crystal & space group & case & experimental value & theory & remark & result \\
\hline
tetragonal TiO2 (titania) & P42/mnm & in the HfO2 lattice & TiO2 (TiO2(B)): band gap = 3.0 eV (n-type) & DFT-r2SCAN & - & calculated band gap 1.8 eV \\
orthorhombic ordered Sn0.5Ge0.25Si0.25O2 & Cmm2 & uniaxial strain ∥ [001]: -3% & - & rigid-ion Morse (force field) & - & energy relative to the unstrained cell 13.66 meV/atom; uniaxial stress, positive in tension -14.39 GPa \\
monoclinic WV3Si2Ge2 & Pm & shear strain of +3% between the [010] and [100] directions & - & rev-vdW-DF2 & - & density of states within about 0.2 eV of the Fermi level 0.634 states/eV per atom \\
PbO & - & sheet, +6% uniaxial strain in its plane, at right angles to a shortest lattice vector, other dimensions held & - & DFT-HSE06 & - & calculated band gap 3.1 eV \\
tetragonal ordered Hf0.2Zr0.8N & I4/m & uniaxial strain ∥ [001]: -1.5% & - & DFT (LDA) & - & calculated band gap 0.0 eV \\
tetragonal KTi2CP & P4mm & - & - & DFT-r2SCAN & - & volume 22 Å³/atom \\
orthorhombic Sc3CoC4 & Immm & +2% (001) biaxial strain, out-of-plane dimension fixed & - & DFT-PBE & - & energy relative to the unstrained cell 11.63 meV/atom; mean in-plane stress, positive in tension 8.224 GPa \\
GaAs (gallium(III) arsenide) & - & - & band gap = 1.4 eV (300 K) & GW (G0W0@PBE) & - & calculated band gap 1.3 eV \\
tetragonal Ba2Bi & I4/mmm & (001) in-plane biaxial strain of +1% & - & PET-OMAD-S (machine-learned potential) & - & energy relative to the unstrained cell 1.051 meV/atom; mean in-plane stress, positive in tension 0.387 GPa \\
cubic strontium fluoride & - & (110) in-plane biaxial strain of +1% & SrF2 (Fm-3m): electronic permittivity = 2.07 (on a single crystal); unstrained SrF2 (Fm-3m): refractive index = 1.5 (at 200 nm) & DFT-PBEsol & - & lowest optical phonon at the zone centre (negative if imaginary) 203.4 cm⁻¹; mean electronic relative permittivity 2.272; long-wavelength refractive index (mean over directions) 1.507 \\
Sn3SSe2 & P-3m1 & - & - & DFT-PBE & - & lowest optical phonon at the zone centre (negative if imaginary) -34.20 cm⁻¹ \\
GaS & - & sheet & - & DFT-r2SCAN & doubtful & lowest optical phonon at the zone centre (negative if imaginary) 57.30 cm⁻¹ \\